compound  space group  case  method  remark  result  experimental value
ordered HfS0.25Se1.75  P3m1, no. 156  +2% biaxial strain in the (0001) plane  optB88-vdW  -  average in-plane stress (tensile positive) 2.626 GPa  -
PtIn2  Fm-3m  -  LDA  -  atomic volume 20.9 A^3/atom  volume = 21.37 Å³/atom (diffraction)
La3Al5CrO14  C2  -  PBE+U  -  largest on-site spin moment 2.120 μB  -
rock-salt YSe  Fm-3m  -2.4% biaxial strain in the (001) plane  r²SCAN  -  crystallographic density D_x 6.092 g/cm³; mean NN distance 2.811 Å; shortest center-to-vertex distance in the Y coordination polyhedron 2.811 Å; longest Y bond length in the first coordination shell 2.896 Å; ε_zz (z normal to the (001) plane) 0.579 %  -
SrMgMn2O5  Pmmm, no. 47  -  PBEsol  not the ground state  atomic volume 11.5 A^3/atom  -
CrMnPGe  Cm  -3% uniaxial strain along [100]  PBEsol  doubtful  magnetic moment per atom 0.00 Bohr magnetons per atom  -
ZrTaHf2N4  R-3m, no. 166  on the lattice of ZrTaNb2N4  PBEsol  -  mean NN distance 2.198 Å; average distance from the Hf site to its 6 nearest neighbors 2.197 Å  -
ordered Ba0.5Ca0.5TiO3  I-42m, no. 121  -  rigid-ion Morse (force field)  doubtful  atomic volume 12.2 A^3/atom  -
PtAl7  R-3m, no. 166  -  EAM (force field)  doubtful: it relaxed to a cell whose proportions differ from the given one's by over 8%; without LO-TO splitting  highest Γ-point phonon frequency 304 cm-1  -
ordered PbZr0.5Ti0.5O3  Fm-3m, no. 225  -  LAK  doubtful: it includes the strain energy of another functional's geometry  heat of formation -2.73 eV/atom  -
Pt2PdIrSi4  Pm, no. 6  -  PBE  doubtful: it includes the strain energy of another functional's geometry  heat of formation -0.65 eV/atom  -
Sc2Si2O7  C2/m, no. 12  on the lattice of In2Si2O7  PBE  -  mean NN distance 1.744 Å; average distance from the Sc site to its 6 nearest neighbors 2.186 Å  -
TaNbO5  P21/m, no. 11  -4.5% biaxial strain in the (001) plane  PET-MAD-S 1.6 (machine-learned potential)  -  atomic volume 13.2 A^3/atom  -
Co4B3  C2/c, no. 15  -  PET-OMat-S (machine-learned potential)  -  G_H 95.97 GPa; Young's modulus (Voigt–Reuss–Hill average) 256.4 GPa; ν_H 0.336; polycrystalline longitudinal sound velocity 7.104 km/s; polycrystalline shear wave velocity 3.532 km/s; Debye temperature derived from elastic moduli 583.6 K  -
Zn3PBi  Pmm2, no. 25  -  MACE-MPA-0 (machine-learned potential)  without LO-TO splitting  highest Γ-point phonon frequency 260 cm-1  -
BaZrIn6  P4/mmm  -  revPBE  -  atomic volume 27.9 A^3/atom  -